| crystal | space group | system | method | remark | result | observed |
|---|---|---|---|---|---|---|
| ordered Ba₀.₅Sr₀.₅LaZn₂Si₂ | C2/m, No. 12 | - | PET-OMat-S (machine-learned potential) | - | arithmetic mean of the Voigt and Reuss shear moduli 42.49 GPa; E_VRH 102.5 GPa; maximum zone-centre vibrational frequency of the computational cell 300.9 cm^-1; mixing enthalpy with respect to P3̄m1 BaLaZn₂Si₂ and P3̄m1 SrLaZn₂Si₂ 4.909 meV per atom; Poisson's ratio (Voigt–Reuss–Hill average) 0.206; speed of sound (longitudinal, polycrystalline) 4.786 km/s | - |
| InGa₂P₃ | Cmc2₁, No. 36 | - | mBJ | - | computed bandgap energy 2.06 eV | - |
| F | Fmmm | at 2 GPa | HSE06+D3 | doubtful: two programs disagree under rVV10 | lattice parameter a 3.032 Å; cell parameter along the b axis 4.959 Å; length of lattice vector c 7.005 Å; density ρ 2.396 g cm⁻³; average distance from each atom to its closest neighbor 1.388 Å; shortest F–neighbor distance in the first coordination shell 1.388 Å | F2 (solid) at ambient pressure: density 1.9 g/cm³ |
| LuPdSn | P-62m | - | HSE06 | - | D(E) averaged from about 0.2 eV below to about 0.2 eV above EF 0.278 states/eV per atom | - |
| Ga4NPAs2 | P-4m2 | - | PBEsol | - | lowest Γ-point phonon frequency excluding acoustic modes (imaginary reported as negative) 66.41 cm^-1 | - |
| ordered Ba₀.₅Ca₀.₅NiSi | P4mm, No. 99 | - | PBEsol | - | electrical resistivity at 300 K 33.3 μΩ cm | - |
| Fe3Ge | Pm-3m | -3% uniaxial strain along [111], other dimensions held | HSE06 | - | D(E) averaged from about 0.2 eV below to about 0.2 eV above EF 0.305 states/eV per atom; spin polarization near EF -20.75 %; largest on-site spin moment 3.003 μB; uniaxial stress (+ tensile, − compressive) -9.618 GPa | unstrained Fe3Ge (Pm-3m): ordered moment 2.2 μB (for Fe, by magnetisation measurements) |
| Nb₂VBi | P4/mmm, No. 123 | - | HSE06 | - | D(E) averaged from about 0.4 eV below to about 0.4 eV above EF 0.483 states/eV per atom; maximum zone-centre vibrational frequency of the computational cell 275.2 cm^-1 | - |